Computed values

At the LDA (VWN) level, B3P2As [I-4m2] shows a calculated band gap of 1.02 eV. According to PBE0@PBE, an isolated sheet of Sb2Se2Te [R-3m] (2 layers) has a calculated band gap of 1.20 eV. At the GGA-PBE level, the CoAg(11-20) surface [R-3m] (8.0 Å film) shows a calculated band gap of 0.00 eV. At the PBEsol0 level, the (010) surface of In3Ga3Sb2As4 [Cm] (12.8 Å film) shows a calculated band gap of 1.66 eV. According to r²SCAN+D3(BJ), a film with its surfaces parallel to the (0001) planes of Te (about 8 Å thick) has a calculated band gap of 0.00 eV. At the PBE+D3(BJ) level, Cs2PbSnI4Br2 [Pmmm] shows a calculated band gap of 0.54 eV. At the HSE level, the In2PAs(11-20) surface [R3m] (4.3 Å film) shows a calculated band gap of 2.36 eV. According to r²SCAN+D4, a sheet of Sb2Se3 [Pnma] (1 layer) has a calculated band gap of 1.05 eV. Experimentally, bulk Sb2Se3 (Pnma) has a band gap of 1.2 eV (300 K). At the vdW-DF level, the InAlO3(11-20) surface [R3c] (7.7 Å film) shows a calculated band gap of 1.87 eV. At the HSE level, K2AgP [Cmcm] shows a calculated band gap of 1.85 eV. According to GGA-PBEsol, the Fe5Co4Ni(110) surface [P4/mmm] (7.9 Å film) has a calculated band gap of 0.00 eV. According to HSE06@PBE, MgCd2ZnS4 [I-4] has a calculated band gap of 2.87 eV. At the HSE level, Sb2SSeTe [P2_1/m] shows a calculated band gap of 0.22 eV. At the HSE level, TiS3 [P2_1/m] shows a calculated band gap of 1.09 eV. Experiment gives TiS3 (P21/m) a band gap of 1.3 eV. At the PBE+D3(BJ) level, an isolated sheet of NbSnS2Se2 [Pm] (3 layers) shows a calculated band gap of 0.00 eV. According to r²SCAN, a film with its surfaces parallel to the (010) planes of FeNiB (about 8 Å thick ({100} on the underlying tetragonal axes), with Pd for the outermost Fe) has a calculated band gap of 0.00 eV. According to HSEsol, the rocksalt MgO(001) surface (4.2 Å film) has a calculated band gap of 4.72 eV. In the lab, bulk MgO (rock-salt, Fm-3m) shows a band gap of 7.8 eV (approximate). According to HSE06@PBE, a sheet of InAl2GaSe6 [Cm] (1 layer) has a calculated band gap of 1.04 eV. According to LDA, an isolated sheet of 3R-MoS2 (4 layers) has a calculated band gap of 0.81 eV. At the GGA-PBEsol level, the wurtzite CdSe(10-10) surface [P6_3mc] (7.6 Å film) shows a calculated band gap of 1.29 eV. Experimentally, bulk CdSe (hexagonal, P63mc) has a band gap of 1.7 eV. At the LAK level, Y2TaNbO8 [C2] shows a calculated band gap of 4.19 eV. At the GGA-PBE level, an isolated sheet of ReSTe [P6_3mc] (1 layer) shows a calculated band gap of 0.00 eV. According to LDA, an isolated sheet of ZrSn3S8 [P2/m] (1 layer) has a calculated band gap of 0.62 eV. At the HSE level, the RuGe(110) surface [Pm-3m] (17.2 Å film) shows a calculated band gap of 0.00 eV. Experiment gives bulk RuGe (B20 cubic, P213) a band gap of 0.15 eV (ceramic, electrical resistivity).